First-principles data

GFN1-xTB (tight binding) gives WSSe in Pm (remark: doubtful: it relaxed to a cell whose proportions differ from the given one's by over 8%) a volume of 17.9 Å^3/atom.

PET-OMat-S (machine-learned potential) gives TaVPd10 in C2/m a volume of 15.2 Å^3/atom.

DFT-PBEsol gives Na2NiO3 in C2/m a volume of 10.1 Å^3/atom.

PET-MAD-S 1.6+D3(BJ) (machine-learned potential) gives MgSn2O3 in C2/m (-3% isotropic strain within the (001) plane) a volume of 15.7 Å^3/atom.

MACE-MPA-0 (machine-learned potential) gives Ni4AgPdSn8 in C2/m (-2% isotropic strain within the (001) plane) a volume of 19.9 Å^3/atom.

vdW-DF3-opt2 gives PtZn7 in Fm-3m (+1.5% isotropic strain within the (110) plane) (remark: doubtful: the k-mesh, or the interpolation on it, may be too coarse) a volume of 14.3 Å^3/atom.

MACE-MPA-0 (machine-learned potential) predicts that Ag2ZnSiS4 in Pc (+1% uniaxial strain along [001]) has a volume of 21.5 Å^3/atom.

SevenNet-0 (machine-learned potential) gives MgSc3O in Cmcm (remark: doubtful: it relaxed to a cell whose proportions differ from the given one's by over 8%) a volume of 17.9 Å^3/atom.

DFT (r2SCAN) predicts that HfPd7 in Fm-3m (at 6 GPa) has a volume of 14.9 Å^3/atom.

DFT (LDA) gives IrNi4 in I4/mmm a volume of 10.9 Å^3/atom.

DFT-PBEsol predicts that Pb3CdS4 in Pmm2 has a volume of 24.6 Å^3/atom.

vdW-DF2 predicts that K4Co7O16 in P21 has a volume of 13.5 Å^3/atom.

DFT (r2SCAN) predicts that IrPd in I41/amd has a volume of 14.4 Å^3/atom.

BEEF-vdW predicts that Rb2PbSb2 in Ibam has a volume of 47.9 Å^3/atom.

PET-OMat-S (machine-learned potential) gives PuB2C in R-3m (+4.5% isotropic strain within the (10-10) plane) a volume of 12.0 Å^3/atom.

DFT-PBEsol gives Ag5Cu3 in Amm2 ([010] axis strained uniaxially by +1.6%) a volume of 14.8 Å^3/atom.

HISS gives Hg4Cu3 in I4/mmm (remark: doubtful: it relaxed to a cell whose proportions differ from the given one's by over 8%) a volume of 17.4 Å^3/atom.

As measured, unstrained PbS (Fm-3m) has a volume of 26.15 Å³/atom (diffraction). rev-vdW-DF2 predicts that lead(II) sulfide in P63mc (-1% isotropic strain within the (0001) plane) has a volume of 29.3 Å^3/atom.

r2SCANh+SOC gives HgTl4P4Te in R3m a volume of 28.4 Å^3/atom.

Measurements on TiGe2 (Fddd) find a volume of 15.97 Å³/atom (diffraction). PET-OMAD-S (machine-learned potential) predicts that C54 titanium digermanide in Fddd has a volume of 15.5 Å^3/atom.

DFT-PBEsol gives MoSi4C5 in R3m a volume of 10.8 Å^3/atom.

DFT-PBEsol predicts that MnCr2GeS6 in R3 (R3 chemical order, 25% hetero-pairs) has a volume of 16.1 Å^3/atom.

DFT (r2SCAN) predicts that Sc4CoCu3 in Pmm2 has a volume of 17.1 Å^3/atom.

DFT (r2SCAN) gives RuCo6Ni2 in Immm (remark: doubtful: two programs disagree under PBEsol) a volume of 11.1 Å^3/atom.